crystal & space group & system & functional & remark & result & experimental value \\
\hline
Ga$_{6}$AlAs$_{6}$Sb & No. 8 & -0.8% (001) biaxial strain & PBEsol & - & harmonic mean of the directional hole effective masses 0.071 mₑ; strain energy per atom 1.242 meV/atom; average in-plane stress (σ$_{xx}$ + σ$_{yy}$)/2 (tensile > 0) -1.021 GPa & - \\
spinel zinc indate & - & ε_[111] = -1%, uniaxial & LDA & doubtful & harmonic mean of the directional hole effective masses 1.635 mₑ & - \\
Cs$_{2}$RbYF$_{6}$ & No. 225 & - & PBEsol & doubtful & harmonic mean of the directional hole effective masses 1.502 mₑ & - \\
Zr$_{3}$TiO$_{8}$ & No. 25 & - & PBEsol & - & harmonic mean of the directional hole effective masses 1.608 mₑ & - \\
Y2WO6 & Cmce & - & PBE & doubtful & harmonic mean of the directional hole effective masses 1.538 mₑ & - \\
K4Cl3Br & R-3m & +1% biaxial strain in the (0001) plane & PBEsol & - & harmonic mean of the directional hole effective masses 2.192 mₑ; strain energy per atom 0.483 meV/atom; average in-plane stress (σ$_{xx}$ + σ$_{yy}$)/2 (tensile > 0) 0.243 GPa & - \\
Sn$_{3}$S$_{5}$Se & No. 156 & - & PBE+D3(BJ) & - & harmonic mean of the directional hole effective masses 0.551 mₑ & - \\
Sn$_{4}$S$_{2}$TeSe & No. 6 & - & LDA & - & harmonic mean of the directional hole effective masses 0.909 mₑ & - \\
InScN$_{2}$ & No. 156 & - & PBE & doubtful & harmonic mean of the directional hole effective masses 0.549 mₑ & - \\
AgBiO$_{2}$ & No. 166 & +1.5% (0001) biaxial strain & PBE & - & harmonic mean of the directional hole effective masses 1.541 mₑ & - \\
CrF$_{2}$ (chromium(II) fluoride) & No. 14 & - & LAK & - & harmonic mean of the directional hole effective masses 5.894 mₑ; highest spin magnetic moment among all atomic sites 3.747 μB & ordered moment = 3.6 μB (monoclinic distorted rutile, for Cr, neutron powder diffraction) \\
Mg$_{2}$HfZrO$_{6}$ & No. 123 & - & revPBE & doubtful & harmonic mean of the directional hole effective masses 1.667 mₑ & - \\
La2GaAlS6 & C2/m & - & PBE & - & harmonic mean of the directional hole effective masses 0.507 mₑ & - \\
SnSi2O6 & C222 & at 7.5 GPa & r²SCAN & doubtful & harmonic mean of the directional hole effective masses 1.647 mₑ & - \\
Sr$_{2}$HfTiO$_{6}$ & No. 123 & under an applied pressure of 10 GPa & PBE & doubtful & harmonic mean of the directional hole effective masses 1.233 mₑ & - \\
Zr3Se5S & - & sheet, on the lattice of Sn3Se5S & PBE & - & harmonic mean of the directional hole effective masses 0.204 mₑ & - \\
MoSe$_{2}$ (molybdenum diselenide) & - & isolated sheet & GFN1-xTB (tight binding) & doubtful & harmonic mean of the directional hole effective masses 1.096 mₑ & - \\
TiSi$_{6}$C$_{7}$ & No. 160 & ε_[0001] = +1.5%, uniaxial & PBEsol & - & harmonic mean of the directional hole effective masses 0.800 mₑ; strain energy per atom 3.453 meV/atom; uniaxial stress (tension positive) 6.945 GPa & - \\
Si$_{5}$GeN$_{8}$ & No. 6 & +3% (001) biaxial strain & GFN1-xTB (tight binding) & - & harmonic mean of the directional hole effective masses 1.839 mₑ; strain energy per atom 19.98 meV/atom; average in-plane stress (σ$_{xx}$ + σ$_{yy}$)/2 (tensile > 0) 9.012 GPa & - \\
MgZnHgTe$_{3}$ & No. 44 & +1% (001) biaxial strain & PBEsol & - & harmonic mean of the directional hole effective masses 0.178 mₑ; strain energy per atom 0.806 meV/atom; average in-plane stress (σ$_{xx}$ + σ$_{yy}$)/2 (tensile > 0) 0.434 GPa & - \\
6H-SiC & P63mc & +1.6% biaxial strain in the (0001) plane, other dimensions held & PBEsol & doubtful: the result may have an error that comes from the set-up or the analysis & harmonic mean of the directional hole effective masses 0.493 mₑ & unstrained SiC (6H, P63mc): hole mass = 1 m_e \\
Be$_{4}$I$_{5}$Br$_{3}$ & No. 1 & under an applied pressure of 1.5 GPa & r2SCAN+rVV10 & doubtful & harmonic mean of the directional hole effective masses 1.785 mₑ & - \\
LuInGa2O6 & P-3m1 & - & r²SCAN & - & harmonic mean of the directional hole effective masses 2.513 mₑ; G$_{Hill}$ 83.41 GPa; Young's modulus (Voigt–Reuss–Hill average) 218.9 GPa; elastic constant C$_{11}$ 288.3 GPa; elastic constant C$_{12}$ 145.2 GPa & - \\
Hf$_{3}$N$_{4}$ (hafnium(IV) nitride) & No. 220 & - & GLLB-SC & - & harmonic mean of the directional hole effective masses 1.401 mₑ & - \\